Experiment gives unstrained NbC (Fm-3m) a volume of 11.16 Å³/atom (diffraction).
Task: estimate the DFT-LDA result for rock salt niobium carbide (No. 225) (-2.4% equibiaxial strain in (001)).
Answer: atomic volume 10.4 A^3/atom

Measurements on GeO2 (P42/mnm) at ambient pressure find a volume of 9.26 Å³/atom (diffraction).
Task: estimate the DFT (PBE) result for germanium dioxide (No. 152) (under 6 GPa).
Answer: atomic volume 12.4 A^3/atom

Task: estimate the PET-OMat-S (machine-learned potential) result for Ta2NbSi6 (C222).
Answer: atomic volume 14.7 A^3/atom

Q: What does PET-OMat-S (machine-learned potential) give for Co₂FeNi (No. 187)?
A: The atomic volume is 10.8 A^3/atom.